Calculated properties

- cadmium stannate (Fddd): GGA-PBEsol V/N 14.3 Å³ per atom [experimental value: Cd2SnO4 (Pbam): volume = 12.51 Å³/atom (diffraction)]
- Cs2USe4 (I4/mmm): GGA-PBEsol V/N 36.7 Å³ per atom
- Co5Ir (P4/mmm): GGA-PBEsol V/N 11.1 Å³ per atom
- Cd3GeTe4 (Pm-3m): GGA-PBEsol V/N 26.6 Å³ per atom